With evGW@r2SCAN, we obtain for Sc4Sr3O9 in R-3 a calculated band gap of 6.30 eV.
Calculations on AgYSSe in Cmm2 (ε = +2.25% along [010], all other strain components zero) with WC yield a calculated band gap of 0.82 eV.
Calculations on montroydite (HgO) in Pnma with r2SCAN+rVV10 yield a calculated band gap of 1.36 eV. In the lab, HgO (Pnma) shows a band gap of 2.2 eV.
Calculations on GaNi2Si in P4/mmm with DFT (PBEsol) yield a calculated band gap of 0.00 eV.
Calculations on ZnMg3Hg2S4Se2 in Pm with rev-vdW-DF2+U yield a calculated band gap of 0.49 eV.
With DFT (PBEsol), we obtain for Zn3HgSTe3 in R3m (cell parameters taken from HgCd3STe3) a calculated band gap of 0.00 eV.
With DFT-LDA, we obtain for scheelite-type MoCaO4 in I41/a a calculated band gap of 3.35 eV. Measurements on it find a band gap of 4.5 eV (tetragonal scheelite, single crystal, optical absorption).
With HSE06 hybrid DFT, we obtain for Al2InP3 in I-4m2 (uniaxial strain ∥ [001]: +1%) a calculated band gap of 2.22 eV.